Crystal, Symmetry, Case, Method, Remark, Result, experiment
Cu2TlTe2, "I4/mmm, No. 139", at 2 GPa, PBE, -, average DOS within approximately ±0.2 eV of the Fermi level 0.345 states/eV per atom, -
LaCrGe3, "P6_3/mmc, No. 194", -3% uniaxial strain along [11-20], vdW-DF-cx, -, net magnetic moment μ 0.27 μB per atom, "unstrained LaCrGe3 (hexagonal, P63/mmc): saturation moment per atom = 0.25 μB"
InS, "P-6m2, No. 187", on the lattice of InSe, PBE0@PBE, -, theoretical bandgap energy 1.70 eV, "unstrained InS (orthorhombic, Pnnm): band gap = 2.07 eV (4.2 K)"
NaGaOS, "P3m1, No. 156", -, PBE, doubtful, average v_F 2.948 10⁵ m/s, -
AgCrTe2, "R3m, No. 160", +3% biaxial strain in the (0001) plane, HSE06, -, net magnetic moment μ 0.75 μB per atom, -
FePt2Ni4, "R-3m, No. 166", "-2.4% biaxial strain in the (0001) plane, other dimensions held", PBE, -, mean NN distance 2.509 Å; minimum distance from Pt to its nearest neighbors 2.590 Å; largest Pt–ligand distance in the first coordination shell 2.668 Å, -
Cs2SeBr6, "Fm-3m, No. 225", +1.2% uniaxial strain along [111], PBEsol, without LO-TO splitting, maximum zone-center phonon frequency (no LO-TO splitting) 219 cm^-1, -
In2GeSiO7, Cm, -, SCAN, doubtful, direction-averaged hole mass m_h (harmonic mean) 1.825 mₑ, -
NaAuTe, "P6_3/mmc, No. 194", +1% uniaxial strain along [0001], vdW-DF, -, strain-induced change in total energy 0.313 meV/atom; longitudinal stress in uniaxial tension (+) or compression (−) 0.317 GPa, -
ordered ZnSe0.5Te0.5, "P3m1, No. 156", -, r2SCAN+rVV10, -, direction-averaged hole mass m_h (harmonic mean) 0.275 mₑ; Hill shear modulus 26.34 GPa; aggregate Young's modulus Y (VRH) 68.68 GPa; C11 95.33 GPa; C12 43.49 GPa, -
ordered Sn0.2Ge0.4Si0.4, "R3m, No. 160", "-3.6% biaxial strain in the (0001) plane, other dimensions held", PET-OMAD-S (machine-learned potential), -, strain-induced change in total energy 30.01 meV/atom; average in-plane stress (tensile positive) -6.009 GPa, -
otavite (CdCO3), R-3c, +0.75% biaxial strain in the (10-10) plane, PBE, -, CBM effective mass 0.56 mₑ, -
KCdLuH6, "P3m1, No. 156", -, r2SCAN, -, formation energy per atom -0.09 eV per atom, -
rock salt BaO, -, -, PBE, -, average volume per atom 21.6 A^3/atom, -
emplectite (CuBiS2), -, "+3.6% biaxial strain in the (001) plane, other dimensions held", PBE, -, mean NN distance 2.425 Å; minimum distance from S to its nearest neighbors 2.334 Å; largest S–ligand distance in the first coordination shell 2.620 Å, -
Al3InO6, R3, -, mBJ, -, direction-averaged hole mass m_h (harmonic mean) 2.396 mₑ, -